DFT results

Task: estimate the PBEsol+DMFT result for triclinic Zr-Cr-W compound Zr10CrW (No. 2).
Answer: calculated bandgap 0.0 eV

Task: estimate the r²SCAN+rVV10 result for tetragonal Hf2FePtSb2 (hafnium iron platinum antimonide) (No. 122) (+2.4% biaxial (001) strain at constant perpendicular cell length).
Answer: calculated lowest direct bandgap 1.185 eV

Q: What does DFT-PBEsol give for triclinic CuMoSe4 (copper molybdenum selenide) (No. 2)?
A: The compression modulus is 72 GPa.

Q: What does SevenNet-l3i5 (machine-learned potential) give for tetragonal LaFe2AlO6 (lanthanum iron aluminum oxide) (No. 123)?
A: The frequency of the lowest Γ-point optical mode (negative values denote imaginary frequencies) is -312.3 cm-1.

Q: What does PBEsol+SOC give for tetragonal U-Ni-Ga compound UNiGa5 (No. 123) (remark: not the ground state)?
A: The magnetic moment per atom is 0.1 μ_B/atom.

Q: What does DFT (LDA) give for PtNi2Si6 (I4/mmm) (remark: doubtful: it includes the strain energy of another functional's geometry)?
A: The formation energy from the elements is -0.4 eV/atom.

Task: estimate the DFT-r2SCAN result for CuIn3Sb2Se2 (P-4m2).
Answer: formation energy from the elements -0.4 eV/atom

Q: What does evGW@r²SCAN give for monoclinic BiAsSe3 (No. 11)?
A: The calculated bandgap is 0.9 eV.

Task: estimate the DFT (LDA) result for tetragonal Sc-Fe-Al-Sn compound Sc2FeAl4Sn2 (No. 139).
Answer: formation energy from the elements -0.5 eV/atom

Task: estimate the SOGGA result for tetragonal Pb5SnSe3S3 (No. 123).
Answer: Voigt–Reuss–Hill shear modulus 30.56 GPa, modulus of elasticity (Hill average) 78.15 GPa, C11 98.63 GPa, C12 65.48 GPa, C13 12.88 GPa and C33 149.5 GPa

Q: What does DFT-r2SCAN give for monoclinic IrSbSe (No. 14) (lattice parameters set to IrSbTe values)?
A: The calculated bandgap is 0.2 eV.

Q: What does DFT-r2SCAN give for orthorhombic ordered Mg0.25Cd0.75 (No. 59) (lattice parameters set to MgAg3 values)?
A: The D(E) averaged from about 0.2 eV below to about 0.2 eV above EF is 0.187 states/eV per atom.

Task: estimate the M06-2X result for trigonal Zr2PtS6 (zirconium platinum sulfide) (No. 162).
Answer: calculated lowest direct bandgap 4.381 eV and median ħω of optical transitions 7.848 eV

Q: What does DFT-r2SCAN give for tetragonal Mg-Pt-Zn-In compound Mg2Pt2ZnIn (No. 115) (pressurized to 2 GPa)?
A: The D(E) averaged from about 0.2 eV below to about 0.2 eV above EF is 0.392 states/eV per atom.

Task: estimate the DFT-PBEsol result for MgCdCu2Te4 (I-4m2).
Answer: D(E) averaged from about 0.2 eV below to about 0.2 eV above EF 0.555 states/eV per atom

Q: What does PBEsol+D3(BJ) give for C26H12S8 (P-1) (remark: doubtful)?
A: The me* is 3.18 m_e.

Q: What does DFT-PBEsol give for Ca3V2O8 (C2/m)?
A: The cell volume per atom is 13 A^3/atom.

Task: estimate the DFT-r2SCAN result for trigonal WHfSi3C5 (No. 156).
Answer: cell volume per atom 12 A^3/atom

Task: estimate the DFT-HSE06 result for orthorhombic Cd3MnS3Se (No. 38) (remark: doubtful: it includes the strain energy of another functional's geometry).
Answer: formation energy from the elements -0.8 eV/atom

Task: estimate the r²SCAN+rVV10 result for tetragonal Ca3In2O6 (calcium indium oxide) (No. 139) (lattice parameters set to Sr3In2O6 values).
Answer: calculated bandgap 1.3 eV

Task: estimate the DFT-HSE06 result for rhombohedral Sc3FeSe6 (scandium iron selenide) (No. 148) (remark: doubtful: the run may have ended in a false, metastable or unconverged electronic or spin state).
Answer: highest spin moment of any atom 3.895 Bohr magnetons

Q: What does DFT-r2SCAN give for tetragonal LaPt2As (lanthanum platinum arsenide) (No. 122) (remark: doubtful: the gap is so narrow that the bands may be crossed or inverted)?
A: The calculated lowest direct bandgap is 0.395 eV.

Q: What does DFT-HSE06 give for Hf2ZrV3N6 (P-62m)?
A: The calculated bandgap is 0.0 eV.

Q: What does TASK give for HfO2 (Pca21)?
A: The hole effective mass (harmonic mean over directions) is 1.954 m_e.

Q: What does DFT-HSE06 give for monoclinic InGa5P2As4 (No. 6) ((001) plane strained biaxially by -1.2%)?
A: The calculated lowest direct bandgap is 1.383 eV, the hole effective mass (harmonic mean over directions) is 0.182 m_e, the total energy per atom referenced to zero strain is 3.559 meV per atom and the ⟨σ∥⟩ (tension positive) is -2.113 GPa.

Task: estimate the SevenNet-l3i5 (machine-learned potential) result for rhombohedral antimony telluride (Sb2Te3) (No. 167) (-2% strain applied along the [1-100] axis).
Answer: cell volume per atom 41 A^3/atom
When unstrained Sb2Te3 (R-3m) is measured, the volume is 31.24 Å³/atom (diffraction).

Task: estimate the DFT-PBEsol result for orthorhombic Cr-Ru-Ir compound Cr4RuIr4 (No. 44) (remark: doubtful: the average over energy may be far from the value at the Fermi level itself, and can even change the other way).
Answer: D(E) averaged from about 0.2 eV below to about 0.2 eV above EF 1.155 states/eV per atom

Q: What does PET-OMAD-S (machine-learned potential) give for monoclinic ordered TiS1.5Se0.5 (No. 6) (remark: doubtful: it includes the strain energy of another functional's geometry)?
A: The formation energy from the elements is -1.3 eV/atom.

Task: estimate the HLE16 result for tetragonal CdBeZn2S4 (cadmium beryllium zinc sulfide) (No. 121).
Answer: E_onset (α = 10 μm⁻¹) 4.626 eV, spectral reflectance at 589 nm 14.31 %, refractive index at a wavelength of 589 nm 2.217, 589 nm extinction coefficient 0.000, refractive index at a wavelength of 193 nm 2.609 and 193 nm extinction coefficient 1.404

Task: estimate the RPA@r²SCAN result for hexagonal Y-Pt-Ni compound Y3Pt2Ni3 (No. 189).
Answer: formation energy from the elements -0.7 eV/atom

Q: What does DFT (LDA) give for cubic Ba6MgPbO2 (barium magnesium lead oxide) (No. 225) ((001) plane strained biaxially by +1%)?
A: The cell volume per atom is 31 A^3/atom.

Task: estimate the DFT-HSE06 result for hexagonal Sc-Ta-Pt-Ga compound ScTaPt4Ga2 (No. 187) (pressurized to 3 GPa).
Answer: cell volume per atom 16 A^3/atom